Simulation summary

rev-vdW-DF2 predicts that Au3I2Cl in Cmme has a mean atomic volume of 30 Å³/atom.

r²SCAN predicts that PmPtBi in F-43m has a mean atomic volume of 26 Å³/atom.

r²SCAN+rVV10 predicts that InBr in Cmcm has a mean atomic volume of 31 Å³/atom. In the lab, InBr (Cmcm) shows a volume of 32.67 Å³/atom (diffraction).

r²SCAN gives Re9Cu3Al8 in I4/mmm a magnetization M of 0.0 μ_B/atom.

r²SCAN+U gives Cs4Mn3V4O15 in R3 a magnetization M of 0.0 μ_B/atom.

HSEsol gives Cs2MgSe2 in Ibam a calculated min. direct gap of 3.56 eV, a mass per unit volume of 4.11 g/cm³ and an energy relative to competing phases of -37 meV atom⁻¹.

HSE06 gives CsCuF4 in I4/mcm a calculated band gap of 3.2 eV.

r²SCAN gives Li2EuYbSb2 in Pmn21 a maximum local moment m_max of 6.90 μB, a saturation magnetization of 0.55 T, an absolute value of the spin polarization at EF of 95 % and an E(lowest non-FM order) − E(FM) of 6 meV per magnetic atom.

r²SCAN+rVV10 predicts that RbV2HTe2 in P4/mmm has an incompressibility of 38 GPa.

r²SCAN+rVV10 gives LaZn13 in Fm-3c a mass per unit volume of 7.62 g/cm³, an energy relative to competing phases of -18 meV atom⁻¹, an atomisation energy per atom of 2.12 eV per atom and an electronic DOS g(EF) of 0.23 per eV per atom.

r²SCAN predicts that Hf6Pd3Au4Sn7 in R3 has a mean atomic volume of 23 Å³/atom.

r²SCAN gives Sr2CdUO6 in P21/c a magnetization M of 0.0 μ_B/atom.

r²SCAN gives Ho3Pd8Te4 in Pm-3m a mean atomic volume of 20 Å³/atom.

r²SCAN predicts that BaP2N4 in Ima2 has a magnetization M of 0.0 μ_B/atom.

r²SCAN gives ScGaAl2O6 in R3 a formation energy per atom of -3.1 eV per atom.

LDA predicts that bismuth oxysulphide (Bi2O2S) in I4/mmm has a formation energy per atom of -1.2 eV per atom.